Computed values

When neutral interstitial In in orthorhombic SrLa5In6 (Immm, orthorhombic) (supercell size: 24 atoms, reference: pure elements) is calculated with PET-OMat-S (machine-learned potential), the formation energy is 1.27 eV.
When tetragonal CaSc4Ni5 (P4/mmm, tetragonal) is calculated with r2SCAN, the volume is 16.3 Å³/atom.
When the tetragonal NiBiO4(1 1 0) surface (I41md, tetragonal) (slab thickness = 7.1 Å) is calculated with WC, the density of states within about 0.2 eV of the Fermi level is 0.384 states/eV per atom, the spin polarisation near the Fermi level is -49.43 % and the largest spin moment on one atom is 0.680 μB.
When tetragonal HfZrTiSiO8 (I-4, tetragonal) is calculated with PBEsol, the volume is 10.1 Å³/atom.
When hexagonal cesium manganese bromide (P63/mmc, hexagonal) is calculated with PBEsol+SOC (remark: not the ground state), the largest spin moment on one atom is 4.399 μB and the largest orbital moment on one atom, in size is 0.011 μB. In the lab, it shows an ordered moment of 3.3 μB (for Mn, neutron diffraction).
We ran r2SCAN on the (110) surface of ZrTa2Nb3 (P4/mmm) (7.0 Å film) and found that its density of states within about 0.2 eV of the Fermi level is 1.306 states/eV per atom.
When an In-on-Ca substitution in a sheet of CaTlBr3 (1 in every 6 substituted) is calculated with HISS, the ionization energy is 5.24 eV.
When the (001) surface of Nb2Sn (I4/mmm) (4.5 Å film) is calculated with r2SCAN, the density of states within about 0.2 eV of the Fermi level is 1.209 states/eV per atom.
We ran rev-vdW-DF2 on the orthorhombic CaAg2GeS4(1 0 0) surface (I222, orthorhombic) (slab thickness = 10.2 Å) and found that its electron affinity is 4.83 eV.
We ran HSE06 on a W-on-Ta substitution (site 2 of 2) in tetragonal HfTaNbC3 (P4mm, tetragonal) (1 in every 8 substituted) and found that its substitution energy is 2.03 eV.
When a 2D slab of trigonal scandium(III) sulfide (P-3m1, trigonal) (2L) is calculated with rev-vdW-DF2, the ionization energy is 7.05 eV.
We ran r2SCAN on orthorhombic YMnSi (Pnma, orthorhombic) and found that its density of states within about 0.4 eV of the Fermi level is 0.630 states/eV per atom and its largest spin moment on one atom is 3.775 μB.
We ran r²SCAN+SOC on the trigonal LuAgTe2(11-20) surface (P-3m1, trigonal) (slab thickness = 10.6 Å) and found that its surface energy is 0.56 J/m2.
We ran PBEsol on a neutral C interstitial in Sc8C3O (R-3m) (48-atom cell) and found that its density of states within about 0.4 eV of the Fermi level is 0.668 states/eV per atom.
When an Ir-on-Co substitution (site 3 of 3) in tetragonal TaCo3 (I4/mmm, tetragonal) (1 in every 24 substituted) is calculated with r2SCAN, the density of states within about 0.4 eV of the Fermi level is 1.028 states/eV per atom.
We ran HSE06 on orthorhombic InGaSb2 (C222, orthorhombic) and found that its density of states within about 0.4 eV of the Fermi level is 0.327 states/eV per atom.